r2SCAN with spin-orbit coupling gives Ga2NiS5Sc (P3m1, no. 156) an average spin splitting at the Fermi level (r2SCAN) of 68 meV.
Measurements on Li2SiO3 (Cmc21) find a volume of 9.84 Å³/atom (diffraction). r2SCAN predicts that lithium metasilicate (Li2SiO3) (C2/m, no. 12) has an atomic volume of 7.5 Å3/atom.